According to r²SCAN+rVV10, wulfenite (PbMoO4) (remark: the highest polar mode's) has an ω_TO(Γ) of 767 cm⁻¹.
At the B3LYP level, orthorhombic GeS shows a computed lowest direct bandgap of 2.60 eV. In the lab, GeS (Pnma) shows a smallest direct gap of 1.6 eV (single crystal, room-temperature absorption).
At the vdW-DF3-opt2 level, the thallium copper selenide TlCuSe2 in No. 122 shows an E_form of -0.2 eV/atom. As measured, it has a formation enthalpy of -97.91 kJ/mol (298 K, EMF).
According to r²SCAN+rVV10, A15 Nb3Ge in Pm-3n has an E_form of -0.4 eV/atom.
At the HSEsol level, Ba2HgS5 in Pnma shows an E_form of -1.3 eV/atom.
At the MACE-MPA-0 (a learned potential that was trained on PBE), at its own relaxed structure and not DFT's level, C15 ScCo2 shows an E_form of -0.4 eV/atom. Experimentally, ScCo2 (Fd-3m) has a formation enthalpy of -97.49 kJ/mol, or -0.3368 eV/atom (powder, direct synthesis calorimetry).
According to HSEsol, alpha-FeP4 in P21/c has a computed band gap of 2.0 eV. Experiment gives it a band gap of 0.32 eV (monoclinic, 300 K, thermal gap, twice the resistivity activation energy, resistivity vs temperature).
According to GGA-PBE, aragonite-type PbCO3 has an E_form of -1.4 eV/atom. Experiment gives it a formation enthalpy of -699.2 kJ/mol (cerussite, 298.15 K).
At the LAK level, GdAl2 in Fd-3m shows an E_form of -0.5 eV/atom.
According to BLYP, PbVO2(SeO3)F in No. 61 has a computed lowest direct bandgap of 2.86 eV.
At the PBEsol-1/2 level, cotunnite-type PbBr2 in Pnma (on the r2SCAN+rVV10 structure) shows a computed band gap of 4.6 eV. Measurements on it find a band gap of 4.1 eV (8 K, two-photon excitation spectroscopy).
According to r²SCAN, α-BeH2 in No. 72 has an E_form of -0.1 eV/atom. In the lab, BeH2 (phase not stated) shows a formation enthalpy of -4.6 kcal/mol, or -0.0665 eV/atom (298.15 K).
According to rev-vdW-DF2, matlockite-type SrClF has an E_form of -3.5 eV/atom.
According to LDA, AuIn2 in Fm-3m has a longitudinal elastic wave velocity of 3.20 km s⁻¹, a S-wave velocity V_S of 1.47 km s⁻¹ and a θ_D of 174 K. Experimentally, it has a Debye temperature of 187 K (CaF2 type, calorimetric, from 1.4-4.2 K heat capacity, low-temperature calorimetry).
At the BLYP level, the chromium carbide Cr3C2 in No. 62 shows an average volume per atom of 9 Å³ per atom. Experimentally, Cr3C2 (Pnma) has a volume of 8.98 Å³/atom (diffraction).
At the GGA-PBEsol level, intermetallic IrSn2 in No. 225 shows an average volume per atom of 21 Å³ per atom. In the lab, it shows a volume of 21.22 Å³/atom (diffraction).